{"compound": "Ti3Mo2Rh", "space_group": "No. 123", "method": "HSE06", "mean atomic volume [Å³ per atom]": 15.2}
{"compound": "Ti3ZnN2", "space_group": "P63/mmc", "method": "r²SCAN", "electronic DOS in a window of about ±0.4 eV centered on the Fermi energy [states/eV per atom]": 0.488}
{"compound": "RuNiAgAl2", "space_group": "No. 107", "method": "PBEsol", "product of resistivity and electron mean free path in the ab plane [10⁻¹⁶ Ω m²]": 10.36, "(ρλ)_c [10⁻¹⁶ Ω m²]": 15.52, "ν (Hill average)": 0.288, "speed of sound (longitudinal, polycrystalline) [km s⁻¹]": 5.878, "S-wave velocity of the polycrystalline material [km s⁻¹]": 3.207, "θ_D^el [K]": 448.0}
{"compound": "VWSb4", "space_group": "Cm", "method": "HSE06", "E_f [eV atom⁻¹]": 0.02}
{"compound": "W", "space_group": "Pm-3n", "system": "+2.4% biaxial strain in the (110) plane", "method": "HSE06", "mean atomic volume [Å³ per atom]": 16.5, "experimental value": "unstrained W (Pm-3n): volume 16.42 Å³/atom (diffraction)"}
{"compound": "HfZrPt2S8", "space_group": "No. 12", "method": "rVV10", "mean atomic volume [Å³ per atom]": 21.1}
{"compound": "PbBe2ZnSe4", "space_group": "No. 6", "method": "r²SCAN", "effective mass of electrons [mₑ]": 0.49}
{"compound": "Ru2Al", "space_group": "P-3m1", "method": "PBEsol", "remark": "not the ground state", "mean atomic volume [Å³ per atom]": 13.5}
{"compound": "Mg2V2O7", "space_group": "No. 2", "system": "+1.6% uniaxial deformation along [100]", "method": "HSE06", "calculated min. direct gap [eV]": 4.312}
{"compound": "TiPt2Se3Te3", "space_group": "No. 156", "system": "fixed HfPt2Se3Te3 cell", "method": "r2SCAN+D3(BJ)", "electronic DOS in a window of about ±0.2 eV centered on the Fermi energy [states/eV per atom]": 0.249}
{"compound": "BSi2As", "space_group": "No. 122", "system": "ε_biax = +0.75% in the (001) plane", "method": "HLE17", "calculated band-gap energy [eV]": 0.86}
{"compound": "FeNi2Te4", "space_group": "No. 12", "method": "HSE06", "remark": "without LO-TO splitting", "highest optical phonon frequency at Γ [cm⁻¹]": 236}
{"compound": "Al4NP2As", "space_group": "No. 115", "method": "PBEsol", "remark": "doubtful", "harmonic mean of the directional hole effective masses [mₑ]": 0.305}
{"compound": "SrHgF4", "space_group": "P4/mmm", "method": "BLYP", "remark": "doubtful: the cell is unstable against strain in DFT", "C44 [GPa]": 3.27, "ν (Hill average)": 0.425}
{"compound": "MoSTe", "space_group": "No. 160", "system": "(0001)-plane biaxial strain: +2%, cell clamped out of plane", "method": "r2SCAN+D3(BJ)", "calculated band-gap energy [eV]": 0.41}
{"compound": "ZrTiTe4", "space_group": "P2/m", "system": "+1.2% biaxial strain in the (100) plane", "method": "rVV10", "calculated band-gap energy [eV]": 0.00}
{"compound": "PbO2", "space_group": "No. 12", "system": "at 3 GPa", "method": "HSE06", "calculated band-gap energy [eV]": 0.95, "experimental value": "PbO2 (β, P42/mnm) at ambient pressure: optical gap 1.7 eV"}
{"compound": "LaRu2GeP", "space_group": "No. 107", "method": "LDA", "mean atomic volume [Å³ per atom]": 17.2}
{"compound": "SbVO4", "space_group": "No. 5", "method": "HSE06", "mean atomic volume [Å³ per atom]": 17.8}
{"compound": "Ag2ZnSiSSe3", "space_group": "No. 8", "system": "ε_biax = -0.8% in the (100) plane", "method": "HSE06", "remark": "without LO-TO splitting", "highest optical phonon frequency at Γ [cm⁻¹]": 481}
{"compound": "CrGaNb2O8", "space_group": "No. 12", "method": "r²SCAN", "E_f [eV atom⁻¹]": -2.51}
{"compound": "Mo2SSe2Te", "space_group": "R3m", "method": "r2SCAN+D3(BJ)", "E_f [eV atom⁻¹]": -0.68}
{"compound": "ZrVI6", "space_group": "No. 162", "system": "at 8 GPa", "method": "HSE06+D3(BJ)", "remark": "not the ground state", "calculated band-gap energy [eV]": 0.79}
{"compound": "Y3HfZn4", "space_group": "No. 123", "system": "fixed Sc3HfZn4 cell", "method": "r2SCAN+SOC", "electronic DOS in a window of about ±0.2 eV centered on the Fermi energy [states/eV per atom]": 0.846}
{"compound": "Si5C", "space_group": "I-4m2", "system": "+1.5% biaxial strain in the (001) plane", "method": "WC", "calculated band-gap energy [eV]": 0.00}
{"compound": "RhCu2Ga", "space_group": "No. 123", "method": "MACE-MPA-0 (machine-learned potential)", "mean atomic volume [Å³ per atom]": 13.2}
{"compound": "ScInN2", "space_group": "I41/amd", "method": "PET-MAD-S 1.6+D3(BJ) (machine-learned potential)", "K_0 [GPa]": 200}
{"compound": "Au2S", "space_group": "No. 224", "system": "at 4 GPa", "method": "rMS-RPBEl", "mean atomic volume [Å³ per atom]": 23.5, "experimental value": "Au2S (Pn-3m) at ambient pressure: volume 21.09 Å³/atom (diffraction)"}
{"compound": "Ti4Mo", "space_group": "No. 12", "method": "SOGGA", "electronic DOS in a window of about ±0.2 eV centered on the Fermi energy [states/eV per atom]": 1.381}
{"compound": "RbGaPH", "space_group": "No. 186", "method": "r2SCAN+D3(BJ)", "calculated min. direct gap [eV]": 2.208}
{"compound": "α-RbN3", "method": "r²SCAN", "static dielectric constant κ": 5.2}
{"compound": "Zr2NiZn", "space_group": "No. 123", "method": "HSE06", "mean atomic volume [Å³ per atom]": 17.3}